[DFT (PBEsol)] TiNbO4 in #119: length of lattice vector a = 3.904 Å, c = 9.560 Å, ρ = 4.668 g/cc, mean nearest-neighbour (NN) spacing = 1.988 Å, shortest interatomic distance d_min = 1.988 Å
[DFT (PBEsol)] YAl3In2N6 in #156, C-on-N substitution (site 1 of 6), 1 in 24: length of lattice vector a = 3.122 Å, c = 15.30 Å, doped-site bond distance d_avg, averaged over the 6 nearest neighbours = 2.231 Å, per-atom volume change ΔV/V0 = 0.516 %
[DFT (PBEsol)] HfZrTi2O8 in #35: length of lattice vector a = 6.664 Å, unit-cell edge length b = 6.673 Å, c = 6.178 Å
[rev-vdW-DF2] PtPdSe2S2 in #2: length of lattice vector a = 5.600 Å, unit-cell edge length b = 5.706 Å, c = 7.944 Å
[DFT (r2SCAN)] W2B in #140, vanadium-on-W substitution, 1 in 16: length of lattice vector a = 5.548 Å, c = 4.740 Å, doped-site bond distance d_avg, averaged over the 15 nearest neighbours = 2.734 Å, per-atom volume change ΔV/V0 = -0.869 %
[DFT (r2SCAN)] MgCdHg3S5 in #44: length of lattice vector a = 4.160 Å, unit-cell edge length b = 4.160 Å, c = 29.10 Å
[DFT (PBEsol)] HfOS in P213: length of lattice vector a = 5.653 Å, ρ = 8.330 g/cc, mean nearest-neighbour (NN) spacing = 2.236 Å, shortest interatomic distance d_min = 2.067 Å; vs expt.: a = 5.682 Å (single crystal, X-ray diffraction)
[DFT (PBEsol)] InAlO3 in #155, Ge-on-In substitution, 1 in 8: length of lattice vector a = 5.171 Å, c = 13.63 Å, doped-site bond distance d_avg, averaged over the 6 nearest neighbours = 1.975 Å, per-atom volume change ΔV/V0 = -0.670 %
[DFT (LDA)] ordered KCl0.5Br0.5 in #166: length of lattice vector a = 4.402 Å, c = 21.62 Å
[PBE+D3(BJ)] W3MoSe6Te2 in P3m1: length of lattice vector a = 3.334 Å, c = 26.04 Å
[DFT (r2SCAN)] CSi11 in #5: length of lattice vector a = 11.71 Å, unit-cell edge length b = 5.252 Å, c = 7.436 Å, ρ = 2.455 g/cc, mean nearest-neighbour (NN) spacing = 2.168 Å, C–neighbour distance averaged over the 4 closest atoms = 1.971 Å
[DFT (PBE)] moissanite-6H (SiC), B-on-C substitution (site 2 of 3), 1 in 24: length of lattice vector a = 3.099 Å, c = 15.27 Å, doped-site bond distance d_avg, averaged over the 4 nearest neighbours = 1.953 Å, per-atom volume change ΔV/V0 = 0.914 %
[DFT (PBE)] Ba2NbSnO6 in P4/mmm: length of lattice vector a = 4.202 Å, c = 8.478 Å
[DFT (PBE)] ZrTiN in #65: length of lattice vector a = 7.029 Å, unit-cell edge length b = 7.677 Å, c = 3.175 Å
[PBE+D3(BJ)] In6TeSSe4 in #8: length of lattice vector a = 16.86 Å, unit-cell edge length b = 4.052 Å, c = 12.56 Å, ρ = 5.446 g/cc, mean nearest-neighbour (NN) spacing = 2.643 Å, lattice angle β of the conventional cell = 124.1 deg
[DFT (PBEsol)] Ni3Zn in Pm-3m, Cu substituting for Zn, 25% Cu: length of lattice vector a = 3.512 Å, doped-site bond distance d_avg, averaged over the 12 nearest neighbours = 2.474 Å, per-atom volume change ΔV/V0 = -0.877 %